First-principles data

compound	space group	system	theory	average volume per atom [Å³/atom]	experiment
ordered AgTa0.5Nb0.5O3	R3	+4.5% (0001) biaxial strain	DFT (PBE)	13	-
spinel tin nitride	-	-	SCAN	13	-
TaWSe2Te2	P-6m2	-	optB88-vdW	25	-
Ru3Cu2NiAl6	Cmmm	-2.4% [010] uniaxial strain	PET-MAD-S 1.6 (machine-learned potential)	13	-
ScGeSbTe4	Cmme	-0.8% (001) biaxial strain	DFT (PBE)	30	-
BiInSb2Te6	R3m	pressurized to 2 GPa	PBE+D3(BJ)	30	-
β-gallium telluride	-	-	DFT-LDA	29	GaTe (C2/m): volume 29.94 Å³/atom (diffraction)
BaAuInAs2	P3m1	+1.5% [0001] uniaxial strain	optB88-vdW	29	-
InAlO3	C2/m	-	DFT (PBEsol)	11	-
LaCuOSe	P4/nmm	+2% biaxial strain in the (110) plane	BLYP	20	unstrained LaCuOSe (P4/nmm): volume 18.19 Å³/atom (diffraction)
BaAg2TiSe4	I222	-	PET-MAD-S 1.6 (machine-learned potential)	27	-
SrCaBi	I4/mmm	-	DFT (PBEsol)	35	-